Simulation summary

Formula & Symmetry & lab value & Theory & Remark & Atomic volume [A^3/atom] \\
\hline
orthorhombic Ba2H2SeTe3Y2 & #69 & - & r2SCAN & - & 30.2 \\
cubic columbium carbide & - & volume = 11.16 Å³/atom (diffraction) & PBEsol & - & 11.0 \\
monoclinic FeSe2Tl & #12 & volume = 25.75 Å³/atom (diffraction) & PBEsol & not the ground state; doubtful & 22.9 \\
orthorhombic CuSn4 & #68 & - & SOGGA & - & 22.9 \\
Sb2OSSe & C2/m & - & MACE-MPA-0+D3(BJ) (machine-learned potential) & - & 22.4 \\
rhombohedral BiLa2Te & #166 & - & r2SCAN+D4 & - & 35.3 \\
monoclinic Hg4Se3Te3Zn2 & #8 & - & r2SCAN & - & 30.2 \\
tetragonal IrTa & #141 & IrTa (Pmma): volume = 15.47 Å³/atom (diffraction) & LDA & - & 15.4 \\
galena (PbS) & Fm-3m & volume = 25.91 Å³/atom (150 K, diffraction) & rev-vdW-DF2 & - & 27.2 \\
tetragonal Br5InTl4 & #87 & - & PET-MAD-S 1.6 (machine-learned potential) & - & 37.0 \\
Li2O & P42/mnm & Li2O (Fm-3m): volume = 8.23 Å³/atom (diffraction) & PBEsol & - & 9.4 \\
NbMoPt4 & Pmmm & - & PBEsol & - & 15.2 \\